First-principles data

Sr10Ca2Ga4Al10O32Te (I-4); DFT-r2SCAN; atomic volume: 16.0 Å³ per atom
garnet-type Ca<sub>3</sub>Zn<sub>3</sub>Te<sub>2</sub>O<sub>12</sub>; DFT-r2SCAN; atomic volume: 12.4 Å³ per atom [experiment: volume = 12.60 Å³/atom (diffraction)]
Al<sub>2</sub>Si<sub>6</sub>C<sub>7</sub>O (Pmc2<sub>1</sub>); DFT-r2SCAN; atomic volume: 10.5 Å³ per atom
Sc4RuPd3 (P4/mmm); DFT-r2SCAN; atomic volume: 17.4 Å³ per atom
FeTaW6Se16 (Amm2); r2SCAN+rVV10; atomic volume: 20.8 Å³ per atom
Tb<sub>2</sub>ScNi<sub>2</sub> (R-3); DFT-r2SCAN; atomic volume: 20.8 Å³ per atom
SrLa<sub>3</sub>Mn<sub>2</sub>Ta<sub>2</sub>O<sub>12</sub> (P1); DFT-r2SCAN; atomic volume: 13.2 Å³ per atom
Rb<sub>3</sub>GdSc<sub>2</sub>O<sub>6</sub> (C2/m); DFT-r2SCAN; atomic volume: 15.6 Å³ per atom
HfP<sub>2</sub>S<sub>6</sub> (R3); HSE06+D3; atomic volume: 22.1 Å³ per atom
K<sub>5</sub>In<sub>2</sub>SbTe<sub>4</sub>S<sub>4</sub> (P-42m); r2SCAN+rVV10; atomic volume: 31.6 Å³ per atom
CsIr2P2 (I4/mmm); r2SCAN+rVV10; atomic volume: 22.0 Å³ per atom
BiTcO<sub>5</sub> (P2<sub>1</sub>2<sub>1</sub>2<sub>1</sub>); DFT-r2SCAN; atomic volume: 17.7 Å³ per atom
Ag<sub>2</sub>PbAl<sub>2</sub>Sn<sub>3</sub>S<sub>8</sub> (P2<sub>1</sub>/c); r2SCAN+rVV10; atomic volume: 23.3 Å³ per atom
Ca3Al2As2P2 (C2/c); DFT-r2SCAN; atomic volume: 23.1 Å³ per atom
BaLa<sub>3</sub>Ac<sub>2</sub>Sb<sub>2</sub>Te<sub>4</sub> (P4/mmm); r2SCAN+rVV10; atomic volume: 36.7 Å³ per atom
Ca<sub>2</sub>Si<sub>3</sub>O<sub>8</sub> (P2<sub>1</sub>/c); DFT-r2SCAN; atomic volume: 13.2 Å³ per atom